* tetragonal titanium orthosilicate (I-4m2, #119): DFT (LDA) K_0 122 GPa
* hexagonal Te2Se (P63mc, #186), +1% uniaxial strain along [1-100]: HSE06+D3 theoretical band gap 0.78 eV
* rhombohedral BaSrAsI (R3m, #160), +1.6% biaxial strain in the (11-20) plane, other dimensions held: DFT-PBEsol (remark: without LO-TO splitting) highest Γ-point phonon frequency 143 1/cm
* trigonal Ga2Al4P5As (P3m1, #156): DFT-r2SCAN (remark: without LO-TO splitting) highest Γ-point phonon frequency 477 1/cm
* LiScSSe (Cc): DFT-PBEsol Voigt–Reuss–Hill shear modulus 8.80 GPa, E_VRH 24.35 GPa, maximum zone-centre vibrational frequency of the computational cell 347.6 1/cm, VRH Poisson's ratio 0.384, polycrystalline longitudinal elastic wave velocity v_l 4.070 km/s, transverse wave speed c_T in a polycrystalline solid 1.767 km/s
* cubic zinc telluride (F-43m, #216), +2.4% uniaxial strain along [110], other dimensions held: DFT-r2SCAN theoretical band gap 1.61 eV [experimental value: unstrained ZnTe (F-43m): band gap = 2.39 eV (2 K)]
* Zr2PdNiCu2In2 (P-4m2): MACE-MPA-0 (machine-learned potential) K_0 125 GPa
* orthorhombic silicon(IV) oxide (Ibam, #72): DFT-HSE06 theoretical E_g^dir 7.772 eV [experimental value: SiO2 (P42/mnm): optical gap = 8.75 eV (single crystal, 290 K, optical absorption threshold)]
* Cu2CoI4 (I-42m): DFT-r2SCAN volume 30.9 Å^3/atom
* tetragonal cadmium diarsenide (I4122, #98), -2.25% uniaxial strain along [110], other dimensions held: DFT-r2SCAN strain energy 3.334 meV/atom, stress along the uniaxial loading direction (positive for tension) -1.907 GPa
* Zn2SnS2Se (P3m1): DFT-PBEsol volume 23.4 Å^3/atom
* Pt3Pd (Cmmm): DFT-r2SCAN electron-phonon coupling strength λ 0.539, electron mean free path λ (300 K) 5.334 nm
* LiSrZnF6 (P312), +1.5% biaxial strain in the (0001) plane: DFT-r2SCAN lowest zone-center optical phonon frequency (negative if imaginary) 74.58 1/cm
* tetragonal yttrium oxyselenide (I4/mmm, #139): DFT-HSE06 theoretical band gap 2.96 eV
* monoclinic LuClI2 (P21/m, #11): r²SCAN+D3(BJ) volume 34.4 Å^3/atom
* cubic ZrTaMo2 (Fm-3m, #225): PBEsol+DMFT theoretical band gap 0.00 eV
* LuAt3 (Cmcm): rev-vdW-DF2 (remark: doubtful: it includes the strain energy of another functional's geometry) formation energy -1.24 eV per atom
* triclinic Te2O3F2 (P-1, #2), +2% biaxial strain in the (001) plane, other dimensions held: PET-MAD-S 1.6+D3(BJ) (machine-learned potential) (remark: without LO-TO splitting) highest Γ-point phonon frequency 735 1/cm
* tetragonal yttrium disilicide (I4/mmm, #139): PET-OMAD-S (machine-learned potential) volume 20.6 Å^3/atom [experimental value: YSi2 (P6/mmm): volume = 17.71 Å³/atom (diffraction)]
* trigonal ScAl5N6 (P3m1, #156): DFT-HSE06 CBM effective mass 1.02 m_0
* monoclinic K2ZnZrS4 (P2/m, #10): GW (G0W0 from HSE06) theoretical E_g^dir 2.375 eV
* monoclinic Mg2ScAl3O8 (Cm, #8): DFT-PBEsol Voigt–Reuss–Hill shear modulus 58.31 GPa, E_VRH 158.8 GPa, VRH Poisson's ratio 0.361, polycrystalline longitudinal elastic wave velocity v_l 8.269 km/s, transverse wave speed c_T in a polycrystalline solid 3.852 km/s
* tetragonal LaLuNb2O8 (I-4, #82): DFT-PBEsol lowest zone-center optical phonon frequency (negative if imaginary) 89.52 1/cm, mean high-frequency relative permittivity 4.912, direction-averaged n(0) 2.216, birefringence (n_e − n_o) -0.065
* rhombohedral CdZn6O7 (R3m, #160): MACE-MPA-0 (machine-learned potential) (remark: without LO-TO splitting) highest Γ-point phonon frequency 554 1/cm